Simulation summary

According to PET-OMAD-S (machine-learned potential), MoCrO6 in Imma, no. 74 (at 4.5 GPa) has an atomic volume of 12.8 Å³/atom. At the DFT (PBE) level, Hf3Si3N8 in Imm2, no. 44 shows a formation energy per atom of -1.00 eV atom⁻¹. At the DFT (PBEsol) level, LiH in Fm-3m (+5.4% shear strain between [110] and [001]) shows an average nearest-neighbour interatomic distance of 1.987 Å, a smallest first-neighbour distance of hydrogen of 1.987 Å and a d_max from H to its first coordination shell of 1.987 Å. At the SevenNet-l3i5+D3(BJ) (machine-learned potential) level, ordered BaZr0.5Ti0.5O3 in Fm-3m, no. 225 ((110) in-plane biaxial strain of +1.6%) shows an atomic volume of 14.2 Å³/atom. At the LDA (VWN)+U level, NiCdO2 in R-3m, no. 166 shows a largest local magnetic moment (spin contribution) of 1.755 μB. At the MACE-MPA-0 (machine-learned potential) level, ordered Zr0.5Ti0.5Ge in Pmma, no. 51 ((001) in-plane biaxial strain of +2%) shows an atomic volume of 18.1 Å³/atom. At the DFT (PBE) level, hcp Al in P63/mmc (+3% shear strain between [1-100] and [11-20]) shows a wavenumber of the lowest-lying optical phonon at the Brillouin zone centre (negative if imaginary) of 139.7 cm^-1. At the DFT (PBEsol) level, ZnGeN2 in R3m, no. 160 (at 7.5 GPa) shows an atomic volume of 11.1 Å³/atom. Measurements on ZnGeN2 (Pna21) at ambient pressure find a volume of 11.40 Å³/atom (diffraction). At the DFT-LDA level, Ni2Pd3Co in C2/m, no. 12 ([001] axis strained uniaxially by -3%) shows an atomic volume of 12.3 Å³/atom. At the DFT (PBE) level, In2S3 in Cc shows a mean bond length between the In site and its 4 nearest neighbours of 2.509 Å. According to Stillinger-Weber (force field), ordered Hg0.5Zn0.5S in P3m1, no. 156 (P3m1-ordered, unlike-pair fraction 12%) has a total energy with respect to the P3m1 configuration with 25% unlike-atom pairs of 0.216 meV/atom. According to hybrid DFT (HSE06), SnBi2SrO6 in R32, no. 155 has a theoretical E_g^dir of 1.576 eV. At the DFT (r2SCAN) level, ordered NiSn0.75Si0.25 in Pm, no. 6 ((010) in-plane biaxial strain of +1.5%) shows a cell length a of 5.830 Å, a b lattice parameter of 3.532 Å, a c of 6.095 Å, a density of 8.189 g cm⁻³, an average nearest-neighbour interatomic distance of 2.420 Å and a smallest first-neighbour distance of silicon of 2.248 Å. At the B3LYP level, wurtzite GaAs in P63mc, no. 186 ([0001] axis strained uniaxially by +3.6%) shows a theoretical E_g^dir of 1.246 eV. As measured, unstrained GaAs (cubic, F-43m) has a band gap of 1.35 eV. According to PBE+D3(BJ), Rb3HI2 in P4/mmm, no. 123 has an effective mass of electrons of 0.46 m₀. At the EAM (force field) level, PtPd in Fd-3m, no. 227 shows a ΔE vs. R-3m order of 0.935 meV/atom. At the PBE0 level, tetragonal TiPbO3 shows a theoretical E_g^dir of 4.615 eV. According to DFT-LDA, CdSnTe2 in R-3m, no. 166 (at 3 GPa) has an atomic volume of 27.0 Å³/atom. At the DFT (PBEsol) level, HgPd3 in I4/mmm, no. 139 shows an atomic volume of 15.7 Å³/atom. According to hybrid DFT (HSE06), FeC2N2S2 in P-1, no. 2 has a net spin moment of 0.00 μB/atom. According to DFT (PBEsol), Hg3Cu2Pt3 in P4mm, no. 99 (biaxially strained by +1% in the (001) plane, cell otherwise fixed) has a theoretical band gap E_g of 0.00 eV. According to PET-OMat-S (machine-learned potential), PtCo6Mn in P4/mmm, no. 123 has a wavenumber of the lowest-lying optical phonon at the Brillouin zone centre (negative if imaginary) of 119.8 cm^-1. At the PBE+U level, CrCuCs2O4 in Cmc21, no. 36 shows a formation energy per atom of -1.69 eV atom⁻¹. According to DFT (PBEsol), orthorhombic PtSi has a d_max from Si to its first coordination shell of 2.859 Å. At the Stillinger-Weber (force field) level, ordered CdS0.5Se0.5 in P-4m2, no. 115 ((110) in-plane biaxial strain of -1.5%) shows an atomic volume of 25.7 Å³/atom. According to PET-OMAD-S (machine-learned potential), cinnabar HgTe has an atomic volume of 29.9 Å³/atom. In the lab, HgTe (F-43m) shows a volume of 33.85 Å³/atom (diffraction). At the LDA+U level, PbMgO2 in P4mm, no. 99 (remark: doubtful) shows a hole effective mass (harmonic mean over directions) of 1.207 m₀. According to DFT (PBEsol), rhodochrosite (MnCO3) in R-3c (remark: not the ground state) has a largest local magnetic moment (spin contribution) of 4.502 μB. In experiments on MnCO3 (R-3c), the ordered moment is 5 μB (calcite, for Mn). According to DFT (PBEsol), Mg3Ru2 in P4132 has a formation energy per atom of -0.09 eV atom⁻¹. According to MACE-MPA-0 (machine-learned potential), BiSbS3 in Immm, no. 71 has an atomic volume of 24.6 Å³/atom. According to DFT (PBE), Cd3NSb in Pmmm, no. 47 has an atomic volume of 22.3 Å³/atom. At the DFT (PBE) level, Si2CGe in Pmn21 (+1.5% biaxial strain in the (001) plane) shows an average DOS within approximately ±0.2 eV of the Fermi level of 0.181 states/eV per atom.